First-principles data

Formula; Symmetry; System; Functional; Remark; Result; experimental value
Pt2InAs; Pmn2_1; -; GGA-PBEsol; -; volume 17.7 A^3/atom; -
CdZnSSe; R3m; -; GGA-PBEsol; -; formation enthalpy -0.61 eV/atom; -
Ag3In2CoO6; C2/m; on the lattice of Na3In2CoO6; GGA-PBEsol; -; computed E_gap 0.00 eV; -
CsRbBa2Cl6; P4/mmm; -; PET-OMAD-S+D3(BJ) (machine-learned potential); without LO-TO splitting; highest-frequency Γ mode without LO–TO splitting 261 cm⁻¹; -
zircon-type YAsO4; I41/amd; +1.6% uniaxial strain along [100]; GGA-PBE; -; "unit-cell parameter c 6.335 angstrom; mass density 4.604 g/cc; mean NN distance 1.822 angstrom; shortest Y–X distance (X in the first shell) 2.323 angstrom; first-shell Y bond distance (max.) 2.424 angstrom; average lateral strain -0.253 %"; "unstrained YAsO4 (chernovite, I41/amd): density = 4.866 g/cm³ (single crystal, calculated from X-ray cell); unstrained YAsO4 (tetragonal, I41/amd): c = 6.282 Å"
hcp Al; P63/mmc; -; SCAN; -; volume 16.3 A^3/atom; Al (Fm-3m): volume = 16.60 Å³/atom (diffraction)
TiWRh2; P4/mmm; -; PET-OMat-S (machine-learned potential); -; incompressibility 228 GPa; -
Al3PAs2; I-4m2; +3.6% axial strain along [001] at fixed cross-section; GGA-PBE; -; "lowest ω_opt(Γ) (< 0 if imaginary) 94.47 cm⁻¹; one-third of the trace of the high-frequency dielectric tensor 9.310"; -
Rb4Pd3Ni3S8; C2; +2% biaxial strain in the (001) plane; r2SCAN+rVV10; -; "elastic strain energy 2.645 meV per atom; average in-plane stress (tensile positive) 0.908 GPa"; -
cubic SnHfO3; -; -; GGA-PBEsol; -; "lowest ω_opt(Γ) (< 0 if imaginary) -173.0 cm⁻¹; one-third of the trace of the high-frequency dielectric tensor 7.557; directionally averaged long-wavelength refractive index 2.749; birefringence n∥ − n⊥ relative to the optic axis 0.000"; -
GaAlP2; Cm; +3% biaxial strain parallel to (010); MACE-MPA-0 (machine-learned potential); -; volume 21.8 A^3/atom; -
PbAl7; R-3m; -; LDA; -; total DOS at the Fermi energy 0.380 states/eV per atom; -
NaBiHf2O6; I-42m; -; GGA-PBE; doubtful; hole effective mass (harmonic mean over directions) 1.481 m_0; -
HgAsSe3; C2/m; -; PBE+D3(BJ); -; average distance from the As site to its 3 nearest neighbors 2.336 angstrom; -
Ta3CP2; R32; -; GGA-PBEsol; -; "D(E) averaged from about 0.2 eV below to about 0.2 eV above EF 0.667 states/eV per atom; polycrystalline shear modulus in the Voigt-Reuss-Hill approximation 108.2 GPa; E_Hill 281.3 GPa; C11 325.2 GPa; C12 174.9 GPa; C13 170.3 GPa"; -
chromium nitride; I4/mmm; -1% biaxial strain parallel to (001); GGA-PBEsol; -; net magnetization 0.00 μB/atom; -
Sn2GeTe3S2Se; P3m1; in the unit cell of Sn2PtTe3S2Se; HSE; -; computed E_gap 0.00 eV; -
SnTiO3; Imma; -; LDA; doubtful: it includes the strain energy of another functional's geometry; formation enthalpy -2.53 eV/atom; -
Ga2AlAs3; P3m1; -; GW (G0W0 from LDA); -; computed E_gap 1.21 eV; -
calcium carbonate; Pnma; -; GGA-PBE; -; volume 12.9 A^3/atom; volume = 11.36 Å³/atom (diffraction)
Rb3Cl2Br; P-6m2; -; PET-MAD-S 1.6 (machine-learned potential); -; C44 6.66 GPa; -
Cd7S5Se2; I-4m2; under +1.12% shear between [001] and [110]; LDA; -; computed Eg (direct) 0.599 eV; -
HgZn3Se2Te2; P3m1; -; PET-OMAD-S (machine-learned potential); -; volume 26.7 A^3/atom; -
Sc3In2Al3N8; Cm; Cm configuration, 50% heteroatomic pairs; PET-OMAD-S+D3(BJ) (machine-learned potential); -; formation enthalpy -1.25 eV/atom; -